{"compound": "In2SbBi", "system": "Sn substituting for Bi (site 2 of 3) in a sheet, 1 in 6", "method": "LDA", "remark": "doubtful: it includes the strain energy of another functional's geometry", "substitution energy E_sub [eV]": 0.3}
{"compound": "InCdScO4", "space_group": "No. 160", "system": "point defect Va_Cd⁰, 49-atom cell", "method": "B3LYP+D3(BJ)", "theoretical widest gap in the density of states around E_F [eV]": 1.611, "theoretical HOMO-LUMO gap [eV]": 1.026, "total magnetization of the cell [μ_B]": 2, "largest atomic spin magnetic moment [μ_B]": 0.549}
{"compound": "Mo3WSSe7", "space_group": "No. 156", "system": "point defect Ta_Mo (site 1 of 3), 1 in 9", "method": "PBE", "remark": "doubtful", "total magnetization of the cell [μ_B]": 0.000, "largest atomic spin magnetic moment [μ_B]": 0.000}
{"compound": "zirconium(IV) telluride", "space_group": "No. 164", "method": "PBE+D3(BJ)", "average volume per atom [Å³/atom]": 28}
{"compound": "PbGeSSe", "space_group": "No. 31", "system": "(100) slab, 8.0 Å film", "method": "revPBE", "ionization energy [eV]": 4.4}
{"compound": "AlInO3", "space_group": "No. 155", "method": "PBE", "Voigt–Reuss–Hill shear modulus [GPa]": 84.44, "Young's modulus E in the Hill approximation [GPa]": 220.2, "second-order elastic constant C11 [GPa]": 331.2, "second-order elastic constant C12 [GPa]": 157.4, "second-order elastic constant C13 [GPa]": 108.8, "second-order elastic constant C33 [GPa]": 285.2}
{"compound": "Co4CuSi7", "space_group": "P-43m", "method": "PBE", "ΔH_f [eV atom⁻¹]": -0.4}
{"compound": "CuAl", "space_group": "No. 123", "system": "point defect Va_Cu⁰, under +1.5% of biaxial strain in the (001) plane, 32-atom cell, Cu-rich", "method": "PBEsol", "formation enthalpy [eV]": 0.2}
{"compound": "Pt2SSe2Te", "system": "point defect Ga_Pt (next to 3 Se and 3 Te) in a sheet, 1 in 8", "method": "PET-OMAD-S (machine-learned potential)", "remark": "doubtful: it includes the strain energy of another functional's geometry", "substitution energy E_sub [eV]": 0.2}
{"compound": "GaInTe2", "system": "point defect Hg_Ga in a sheet, 1 in 9", "method": "PBEsol", "remark": "doubtful", "total magnetization of the cell [μ_B]": 0.500, "largest atomic spin magnetic moment [μ_B]": 0.029}
{"compound": "Al2GaAs2P", "space_group": "No. 8", "method": "HSE06@PBE", "theoretical energy band gap [eV]": 2.1}
{"compound": "AlMoTi2", "space_group": "No. 225", "system": "(110) slab, 6.7 Å film", "method": "PBE", "work function Φ [eV]": 4.5}
{"compound": "γ-InSe", "space_group": "R3m", "system": "S substituting for Se (site 1 of 2), 1 in 14", "method": "LDA", "remark": "doubtful: it includes the strain energy of another functional's geometry", "substitution energy E_sub [eV]": -0.3}
{"compound": "AlTa3C2 MAX phase", "system": "point defect W_Ta (6-fold site), 1 in 24", "method": "PBEsol", "unit cell dimension a [angstrom]": 3.075, "unit-cell edge length c [angstrom]": 19.11, "avg. dopant–NN distance (6 neighbors) [angstrom]": 2.185, "relative change in mean atomic volume [%]": -0.232}
{"compound": "gallium(III) antimonide", "system": "(110) slab, 10.7 Å film", "method": "PBE+D3(BJ)", "remark": "doubtful: it includes the strain energy of another functional's geometry", "surface energy γ [J m⁻²]": 0.7}
{"compound": "iron palladium", "space_group": "No. 194", "method": "MEAM (force field)", "Voigt–Reuss–Hill shear modulus [GPa]": 44.15, "Young's modulus E in the Hill approximation [GPa]": 121.9, "second-order elastic constant C11 [GPa]": 282.9, "second-order elastic constant C12 [GPa]": 165.3, "second-order elastic constant C13 [GPa]": 119.2, "second-order elastic constant C33 [GPa]": 202.8}
{"compound": "Si5C2Ge3", "space_group": "Cm", "method": "LDA", "DOS near E_F (about ±0.4 eV) [states/eV per atom]": 0.154}
{"compound": "Ir2TaZrSi2", "space_group": "No. 31", "system": "point defect Va_Ir⁰ (site 2 of 2), 24-atom cell, from the pure elements", "method": "r²SCAN+rVV10", "remark": "doubtful: it includes the strain energy of another functional's geometry", "formation enthalpy [eV]": 3.2}
{"compound": "TaN", "space_group": "P-62m", "system": "(10-10) surface, 12.1 Å film", "method": "PBE", "surface energy γ [J m⁻²]": 2.7}
{"compound": "thortveitite-type cadmium diarsenate", "system": "point defect Cl_O (site 2 of 3), 1 in 21", "method": "r²SCAN+rVV10", "remark": "doubtful: it includes the strain energy of another functional's geometry", "substitution energy E_sub [eV]": 2.5}
{"compound": "InAl3AsSb3", "space_group": "No. 160", "system": "(11-20) slab, 17.3 Å film", "method": "MACE-MPA-0+D3(BJ) (machine-learned potential)", "surface energy γ [J m⁻²]": 0.9}
{"compound": "vacancy-ordered double perovskite cesium hexabromoplatinate(IV)", "space_group": "No. 225", "system": "(110) slab, 7.5 Å film", "method": "BLYP", "electron affinity [eV]": 4.5}
{"compound": "Ir9CeLa2", "space_group": "No. 160", "method": "PBEsol", "average volume per atom [Å³/atom]": 18}
{"compound": "In3PAs2", "space_group": "No. 156", "system": "(11-20) slab, 8.5 Å film", "method": "HSEsol", "theoretical minimum direct band gap [eV]": 1.638, "lab value": "bulk In3PAs2 (alloy, F-43m): band gap = 0.7 eV (0 K, transmission edge and photoluminescence)"}
{"compound": "Co3Mn", "space_group": "No. 47", "method": "MEAM (force field)", "bulk modulus [GPa]": 187}
{"compound": "AlGaP2", "space_group": "No. 160", "system": "(11-20) slab, 7.7 Å film", "method": "PBEsol", "ionization energy [eV]": 5.6}
{"compound": "TaHfC2", "space_group": "No. 166", "method": "PBEsol", "average volume per atom [Å³/atom]": 12}
{"compound": "1T-hafnium(IV) selenide", "space_group": "No. 164", "system": "2D form, 2 layers", "method": "LDA+SOC", "ionization energy [eV]": 5.5}
{"compound": "PdCoAs", "space_group": "No. 62", "method": "PBE", "remark": "doubtful", "ΔH_f [eV atom⁻¹]": -0.3}
{"compound": "NiTiSi2", "space_group": "No. 123", "system": "point defect Va_Si⁰, 32-atom cell, from the pure elements", "method": "PBE", "formation enthalpy [eV]": 0.7}
{"compound": "YLu2N3", "space_group": "No. 71", "system": "(010) slab, 4.8 Å film", "method": "PBEsol", "remark": "doubtful: it includes the strain energy of another functional's geometry", "surface energy γ [J m⁻²]": 1.3}
{"compound": "Ti3AgCuTeP6O24", "space_group": "No. 146", "method": "MACE-MPA-0 (machine-learned potential)", "bulk modulus [GPa]": 85}